Calculated properties

Calculations on γ2-Al8Mn5 with r2SCAN meta-GGA yield a volume of 14 Å³ per atom. With r2SCAN meta-GGA, we obtain for hexagonal perovskite RbMgH3 (P63/mmc) a volume of 14 Å³ per atom. With r2SCAN meta-GGA, we obtain for LaCoSiH (P4/nmm) a volume of 16 Å³ per atom. With r2SCAN+rVV10, we obtain for Tl3AgTe2 (P21/m) a volume of 30 Å³ per atom. Experiment gives Tl3AgTe2 (P21/c) a volume of 30.15 Å³/atom (diffraction).